Computed values

Within vdW-DF-cx, WMoSi₃C₅ (R3m) (-4.5% biaxial strain in the (0001) plane) is found to have a near-Fermi-level density of states (DOS, window half-width ≈ 0.2 eV) of 0.417 states/eV per atom. Within OFR2, Rh2Co3 (I4/mmm) (at 6 GPa) is found to have a near-Fermi-level density of states (DOS, window half-width ≈ 0.2 eV) of 1.258 states/eV per atom, a degree of spin polarisation around E_F of -24.72 % and a largest atomic spin magnetic moment of 1.718 μ_B. Within r2SCAN+rVV10, RhCu7 (Fm-3m) is found to have a volume per atom of 11.7 Å3/atom. SrVO₂H (P4/mmm) was studied in PBEsol+U, where its computed E_gap equals 1.57 eV. SrAuO₂ (C2/m) (-1.5% uniaxial strain along [010]) was studied in PBEsol, where its electron effective mass m* equals 0.48 m_0. Au₂AgSn (P4/mmm) was studied in vdW-DF-cx, where its near-Fermi-level density of states (DOS, window half-width ≈ 0.2 eV) equals 0.272 states/eV per atom and its avg. Fermi velocity v_F equals 10.25 10⁵ m/s. CS₁₄ (R3̄m) (at 1 GPa) was studied in TM, where its harmonic mean of the directional hole effective masses equals 2.665 m_0. TiPt₂Al (P4/mmm) (-3% biaxial strain in the (001) plane, other dimensions held) was studied in SCAN, where its near-Fermi-level density of states (DOS, window half-width ≈ 0.2 eV) equals 0.454 states/eV per atom, its avg. Fermi velocity v_F equals 4.719 10⁵ m/s, its strain energy E_s equals 38.87 meV/atom and its mean in-plane stress (negative in compression) equals -16.64 GPa. C₂H₁₂F₆N₂Si (bis(methylammonium) hexafluorosilicate) (C2/c) (at 3 GPa) was studied in r2SCAN+rVV10, where its electron effective mass m* equals 0.97 m_0. Within GW (G₀W₀@PBE), K₂SrZn₂S₄ (C2/m) is found to have a computed direct gap E_g,dir of 3.684 eV. Within MACE-MPA-0 (machine-learned potential), Cr₂GaN (R3m) is found to have a ΔE_f of -0.35 eV per atom. Within PBEsol, Pd₃Ni₃GeSi₅ (P4mm) (-3.6% uniaxial strain along [110], other dimensions held) is found to have a near-Fermi-level density of states (DOS, window half-width ≈ 0.4 eV) of 0.292 states/eV per atom, a strain energy E_s of 17.53 meV/atom and a uniaxial stress σ (positive in tension) of -12.58 GPa. CsLaO₂ (R3̄m) was studied in PBEsol, where its softest optical mode frequency at q = 0 (negative if unstable) equals 42.23 cm^-1. Within PET-MAD-S 1.6 (machine-learned potential), Y₂ScInAs₄ (I4̄m2) is found to have a ΔE_f of -1.27 eV per atom. Within r2SCAN, Ba₄ZrTaRu₂O₁₂ (R3̄m) is found to have a near-Fermi-level density of states (DOS, window half-width ≈ 0.4 eV) of 0.225 states/eV per atom, a degree of spin polarisation around E_F of -99.10 % and a largest atomic spin magnetic moment of 0.950 μ_B. Ba₄Nb₂O₉ (P6₃/m) was studied in PBEsol, where its ΔE_f equals -2.96 eV per atom. Within GLLB-SC, Ba₂PbTiO₆ (Fm3̄m) (remark: doubtful) is found to have a harmonic mean of the directional hole effective masses of 1.507 m_0. Pd₃Au₄ (Immm) was studied in MACE-MPA-0 (machine-learned potential), where its shear modulus (VRH average) equals 37.83 GPa, its VRH-averaged elastic modulus E equals 104.2 GPa, its Poisson's ratio (Voigt–Reuss–Hill average) equals 0.378, its polycrystalline longitudinal sound velocity equals 3.518 km s⁻¹, its S-wave velocity of the polycrystalline material equals 1.559 km s⁻¹ and its elastic Debye temperature θ_D equals 204.2 K. Within HSE06, Pb₂SiS₄ (lead thiosilicate) (Ama2) is found to have a computed direct gap E_g,dir of 2.548 eV. C₅₀H₅₆F₄N₄O₂ (P1̄) was studied in HSE06+D3(BJ) (remark: doubtful: the cell isn't fully relaxed), where its ΔE_f equals -0.14 eV per atom. Within PBEsol, ordered Sn₀.₂₅Si₀.₇₅O₂ (Immm) is found to have a computed direct gap E_g,dir of 3.522 eV. CrPd4Au3 (I4/mmm) (spins alternating (110) planes) was studied in PBEsol, where its ρ equals 14.52 g/cm^3 and its mean NN distance equals 2.744 Å. In experiments on ScB2 (P6/mmm), the formation enthalpy is -307 kJ/mol (298 K, solute-solvent drop calorimetry). AlB2-type scandium diboride (P6/mmm) was studied in r2SCAN, where its ΔE_f equals -0.90 eV per atom. Within HSE06, Sc₄TiCd₅ (P4/mmm) (+1% biaxial strain in the (110) plane) is found to have a magnetization M of 0.13 μ_B/atom. RuAgF₆ (R3̄) (+1.2% uniaxial strain along [0001]) was studied in HSE06, where its volume per atom equals 17.1 Å3/atom. Within r2SCAN, Ta₆W₅Nb (Immm) (-1.5% biaxial strain in the (001) plane) (remark: doubtful) is found to have a strain energy E_s of 8.745 meV/atom. V10FeCo (I4/mmm) was studied in SevenNet-0 (machine-learned potential), where its softest optical mode frequency at q = 0 (negative if unstable) equals -29.07 cm^-1. TaPt₃ (Fm3̄m) was studied in r2SCAN, where its ΔE_f equals -0.47 eV per atom. Within HSE06, Cs₂MnBr₄ (cesium tetrabromomanganate) (I4/mmm) (remark: not the ground state) is found to have an electron effective mass m* of 0.38 m_0. Na₄Cu₂I₅Cl (C2/m) was studied in SevenNet-l3i5 (machine-learned potential) (remark: without LO-TO splitting), where its highest Γ-point phonon frequency equals 179 cm^-1. Within PBEsol, Ru6Ge2Si (P-62m) is found to have a near-Fermi-level density of states (DOS, window half-width ≈ 0.2 eV) of 1.245 states/eV per atom. Y4PdCu2Zn (R-3m) was studied in r2SCAN, where its computed E_gap equals 0.00 eV.